rev-vdW-DF2 predicts that tin(II) chloride fluoride (SnClF) [Pnma] has a mean atomic volume of 22 Å³/atom. In the lab, it shows a volume of 22.59 Å³/atom (diffraction).
r2SCAN meta-GGA predicts that LaPdSn [Pnma] has a mean atomic volume of 25 Å³/atom.